{"formula": "BaTeSe2", "sg": "P4mm", "xc": "WC", "calculated VBM–CBM gap [eV]": 0.00}
{"formula": "HfNbMo3", "sg": "R3m", "case": "fixed TaNbMo3 cell", "xc": "HSE06", "calculated VBM–CBM gap [eV]": 0.00}
{"formula": "γ-gallium monoselenide", "sg": "R3m", "experiment": "band gap = 2.0 eV", "xc": "ωB97X", "calculated VBM–CBM gap [eV]": 5.97}
{"formula": "Zn2HfO4", "sg": "Cmmm", "xc": "HSE06", "calculated VBM–CBM gap [eV]": 3.91}
{"formula": "GaB2P3", "sg": "P3m1", "case": "biaxially strained by +1.6% in the (0001) plane, cell otherwise fixed", "xc": "HSE06", "calculated VBM–CBM gap [eV]": 0.96}
{"formula": "ordered In0.5Al0.5P", "sg": "P-4m2", "case": "biaxially strained by +1.5% in the (110) plane, cell otherwise fixed", "experiment": "In0.5Al0.5P (zincblende random alloy, F-43m): smallest direct gap = 2.6 eV (film, low-temperature optical absorption)", "xc": "DD-RSH-CAM", "calculated VBM–CBM gap [eV]": 2.21}
{"formula": "CaPt2B2C", "sg": "I4/mmm", "case": "fixed SrPt2B2C cell", "xc": "HSE06", "calculated VBM–CBM gap [eV]": 0.00}
{"formula": "PbCdSe2", "sg": "R-3m", "case": "under uniaxial strain of +2% in the [0001] direction, other dimensions fixed", "xc": "GW (G₀W₀@r2SCAN)", "calculated VBM–CBM gap [eV]": 0.99}
{"formula": "HfTa2W3C6", "sg": "P4/mmm", "case": "fixed HfTa2Nb3C6 cell", "xc": "HISS", "calculated VBM–CBM gap [eV]": 0.00}
{"formula": "Mg3MoP4", "sg": "Pmn21", "case": "under uniaxial strain of +1% in the [100] direction, other dimensions fixed", "xc": "LDA", "calculated VBM–CBM gap [eV]": 0.63}
{"formula": "VFeSb", "sg": "P63/mmc", "xc": "OFR2", "calculated VBM–CBM gap [eV]": 0.00}
{"formula": "Mo5Pt3", "sg": "Cmmm", "case": "fixed Nb5Pt3 cell", "xc": "LDA", "calculated VBM–CBM gap [eV]": 0.00}
{"formula": "ZnO (zinc monoxide)", "case": "sheared by +2.25% between the [0001] and [1-100] axes", "experiment": "unstrained ZnO (wurtzite, P63mc): band gap = 3.2 eV", "xc": "WC", "calculated VBM–CBM gap [eV]": 0.74}
{"formula": "Hf3S5Te", "sg": "P31m", "xc": "vdW-DF-C09", "calculated VBM–CBM gap [eV]": 0.46}
{"formula": "PbCd4SeTe4", "sg": "I4/mmm", "xc": "HSE06", "calculated VBM–CBM gap [eV]": 0.00}
{"formula": "SnSe2", "sg": "Pbcn", "experiment": "SnSe2 (P-3m1): band gap = 1.02 eV", "xc": "LAK", "calculated VBM–CBM gap [eV]": 0.00}